Benchmark for WC-type WN

Formation energy
- calculated, PBE+SOC: -0.08 eV/atom
- calculated, DFT-PBE: -0.084 eV/atom
- calculated, optB88-vdW: -0.29 eV/atom
- calculated, PW91: -0.129 eV/atom
- calculated, r2SCAN+SOC: -0.13 eV/atom
- calculated, rSCAN: -0.195 eV/atom
- calculated, revPBE: 0.063 eV/atom
- calculated, AM05: -0.391 eV/atom
- calculated, PET-MAD-S 1.6 (machine-learned potential): -0.186 eV/atom
- calculated, DFT-PBEsol: -0.294 eV/atom
- calculated, DFT (LDA): -0.53 eV/atom
- calculated, DFT-r2SCAN: -0.155 eV/atom
- calculated, PET-OMAD-S (machine-learned potential): -0.296 eV/atom
- calculated, PET-OMat-S (machine-learned potential): -0.209 eV/atom
- experiment: -24.5 kJ/mol, or -0.127 eV/atom (formation enthalpy, δ, WC-type, 298 K)

Bulk modulus
- calculated, r2SCAN+rVV10: 422.1 GPa
- calculated, PET-MAD-S 1.6 (machine-learned potential): 349.7 GPa
- calculated, AM05: 413.5 GPa
- calculated, DFT-r2SCAN: 402 GPa
- calculated, DFT-PBE: 375.8 GPa
- calculated, MACE-MPA-0 (machine-learned potential): 500.5 GPa
- calculated, PET-OMat-S (machine-learned potential): 373.6 GPa
- calculated, CHGNet 0.3.0 (machine-learned potential): 339.7 GPa
- calculated, the RPA on the bulk modulus (on r2SCAN's orbitals): 396 GPa
- calculated, SevenNet-0 (machine-learned potential): 391.3 GPa
- calculated, PET-OMAD-S (machine-learned potential): 360.4 GPa
- calculated, DFT (LDA): 423.9 GPa
- calculated, DFT-PBEsol: 406.8 GPa
- experiment: 383 GPa

Lattice constant c
- calculated, DFT (LDA): 2.858 Å
- calculated, DFT-PBEsol: 2.878 Å
- calculated, DFT-r2SCAN: 2.894 Å
- calculated, DFT-PBE: 2.907 Å
- experiment: 2.826 Å (hexagonal, WC type (Bh), possibly oxygen-containing)
- experiment: 2.83 Å (diffraction)

Volume
- calculated, DFT-PBEsol: 10.08 Å³/atom
- calculated, HISS: 9.927 Å³/atom
- calculated, RPBE+SOC: 10.54 Å³/atom
- calculated, vdW-DF2: 11.1 Å³/atom
- calculated, optB88-vdW: 10.33 Å³/atom
- calculated, DFT (LDA): 9.888 Å³/atom
- calculated, DFT-HSE06: 10.03 Å³/atom
- calculated, DFT-r2SCAN: 10.18 Å³/atom
- calculated, PBEsol+SOC: 10.05 Å³/atom
- calculated, DFT-PBE: 10.35 Å³/atom
- calculated, HSE03: 10.05 Å³/atom
- calculated, revPBE: 10.43 Å³/atom
- calculated, rSCAN: 10.15 Å³/atom
- calculated, MS2: 10.06 Å³/atom
- experiment: 10.23 Å³/atom (diffraction)

Lattice constant a
- calculated, DFT (LDA): 2.827 Å
- calculated, DFT-r2SCAN: 2.855 Å
- calculated, DFT-PBE: 2.867 Å
- calculated, DFT-PBEsol: 2.845 Å
- experiment: 2.893 Å (hexagonal, WC type (Bh), possibly oxygen-containing)

Density
- calculated, DFT (LDA): 16.61 g/cm³
- calculated, DFT-PBE: 15.87 g/cm³
- calculated, DFT-PBEsol: 16.27 g/cm³
- calculated, DFT-r2SCAN: 16.13 g/cm³
- experiment: 15940 kg/m³, or 15.94 g/cm³ (hexagonal)